zirconium trisulphide (ZrS3) in P21/m, monoclinic, +2.25% shear strain between [001] and [010] by SCAN+rVV10 → directionally averaged hole effective mass (harmonic mean) 0.709 m0, ΔE vs. the undeformed cell 0.515 meV per atom, shear stress τ 0.377 GPa; vs measured: unstrained ZrS3 (P21/m): hole mass 0.87 m_e (along b, nano-ARPES)
lead orthostannate (Pb2SnO4) in I4/mmm, tetragonal, at 3 GPa by vdW-DF-cx (remark: doubtful) → directionally averaged hole effective mass (harmonic mean) 0.462 m0
C10H7Sb3 in P-1, triclinic by r2SCAN+rVV10 → directionally averaged hole effective mass (harmonic mean) 0.649 m0
Cr1 Li3 O8 in I-42m, tetragonal by r2SCAN meta-GGA (remark: doubtful) → directionally averaged hole effective mass (harmonic mean) 2.765 m0
Al2 C6 Cl10 N2 S4 in P-1, triclinic by rVV10 (remark: doubtful) → directionally averaged hole effective mass (harmonic mean) 2.659 m0
anti-B-sesquioxide-type trimagnesium dinitride by DFT (PBEsol) (remark: doubtful) → directionally averaged hole effective mass (harmonic mean) 1.228 m0
Al3 B3 Ga2 N8 in P-6m2, hexagonal by r2SCAN+D3(BJ) → directionally averaged hole effective mass (harmonic mean) 0.522 m0, median optical transition energy 7.401 eV
Ba1 Mg2 O7 Si2 in C2/c, monoclinic, -1% uniaxial strain along [100] by DFT (PBEsol) (remark: doubtful) → directionally averaged hole effective mass (harmonic mean) 5.982 m0
Cd1 Cu4 S4 Se4 Si2 Zn1 in P1, triclinic, +1% uniaxial strain along [010], other dimensions held by DFT (PBEsol) → directionally averaged hole effective mass (harmonic mean) 0.342 m0, ΔE vs. the undeformed cell 0.689 meV per atom, uniaxial stress (tension positive) 1.234 GPa
ordered Cs0.5Na0.5Br in P4/nmm, tetragonal by HSE06 hybrid DFT (remark: doubtful) → directionally averaged hole effective mass (harmonic mean) 1.268 m0
Cd1 Se4 Te2 Zn5 in P31m, trigonal, +1.6% biaxial strain in the (0001) plane, other dimensions held by GLLB-SC → directionally averaged hole effective mass (harmonic mean) 0.276 m0
Ge4 S1 Se2 Sn1 Te2 in C2/m, monoclinic by r2SCAN meta-GGA (remark: doubtful: the gap is so narrow that the bands may be inverted) → directionally averaged hole effective mass (harmonic mean) 0.069 m0
α-PbO2-type magnesium dihydride by DFT (PBEsol) → directionally averaged hole effective mass (harmonic mean) 1.080 m0, G_H 32.61 GPa, Young's modulus (Voigt–Reuss–Hill average) 80.06 GPa, ν_H 0.228, longitudinal wave velocity of the polycrystalline aggregate 7.888 km/s, polycrystalline transverse sound velocity 4.684 km/s
Cd1 Mg4 S6 Zn1 in P2/m, monoclinic, at 2 GPa by r2SCAN+D4 → directionally averaged hole effective mass (harmonic mean) 0.766 m0
C12H12S4 in P21/c, monoclinic, at 3 GPa by TASK → directionally averaged hole effective mass (harmonic mean) 0.673 m0
Mg6S4SeTe in Cm by BEEF-vdW (remark: doubtful) → directionally averaged hole effective mass (harmonic mean) 0.575 m0
ordered In0.4Al0.6N in C2/m, monoclinic by r2SCAN meta-GGA → directionally averaged hole effective mass (harmonic mean) 0.603 m0
trisodium phosphide (Na3P) in Pm-3m, cubic by WC → directionally averaged hole effective mass (harmonic mean) 1.424 m0, G_H 6.51 GPa, Young's modulus (Voigt–Reuss–Hill average) 16.89 GPa, elastic stiffness c11 39.99 GPa, elastic stiffness c12 0.87 GPa
Gd1 H1 O1 in R-3m, rhombohedral by DFT (PBEsol) → directionally averaged hole effective mass (harmonic mean) 0.790 m0, largest on-site spin moment 6.776 μB
Lu1 Mg3 N3 O3 Sc2 in C2/m, monoclinic by DFT (PBEsol) → directionally averaged hole effective mass (harmonic mean) 0.253 m0, G_H 136.6 GPa, Young's modulus (Voigt–Reuss–Hill average) 326.0 GPa, ν_H 0.194, longitudinal wave velocity of the polycrystalline aggregate 8.131 km/s
C14H16N2Te6 in P-1, triclinic, at 4 GPa by LAK → directionally averaged hole effective mass (harmonic mean) 1.298 m0
Al1 Ga1 Mg1 Se3 Te1 in P1, triclinic by r2SCAN meta-GGA (remark: doubtful) → directionally averaged hole effective mass (harmonic mean) 0.493 m0
La1 O8 Ta2 Y1 in C2, monoclinic, +1% biaxial strain in the (001) plane by r2SCAN meta-GGA → directionally averaged hole effective mass (harmonic mean) 1.911 m0, ΔE vs. the undeformed cell 1.415 meV per atom, average in-plane normal stress (+ tensile, − compressive) 1.945 GPa
C10H10I4N2Zn in P21/c by r2SCAN+D3(BJ)-ATM (remark: doubtful) → directionally averaged hole effective mass (harmonic mean) 7.317 m0
As1 K1 Sn1 in P63mc, hexagonal by DFT (PBEsol) → directionally averaged hole effective mass (harmonic mean) 0.305 m0
C4O2S4 in P21/c by DFT-LDA → directionally averaged hole effective mass (harmonic mean) 4.008 m0
C6H2Cl2O4 in P21/c, at 3 GPa by PBEsol+D3(BJ) → directionally averaged hole effective mass (harmonic mean) 1.795 m0
Ge1 Mg2 N4 Si1 in I-42m, tetragonal by r2SCAN meta-GGA → directionally averaged hole effective mass (harmonic mean) 1.434 m0
Mg4ZnSeTe4 in R3m by r2SCAN meta-GGA → directionally averaged hole effective mass (harmonic mean) 0.420 m0
Hf1 O8 Sn3 in P2, monoclinic, at 3 GPa by mBJ (remark: doubtful) → directionally averaged hole effective mass (harmonic mean) 2.822 m0
Cd1 F6 Si1 in R-3, rhombohedral by r2SCAN meta-GGA (remark: doubtful) → directionally averaged hole effective mass (harmonic mean) 2.640 m0
H1 I1 O1 Sr1 in C2/m, monoclinic by PBEsol+D3(BJ) (remark: doubtful) → directionally averaged hole effective mass (harmonic mean) 1.262 m0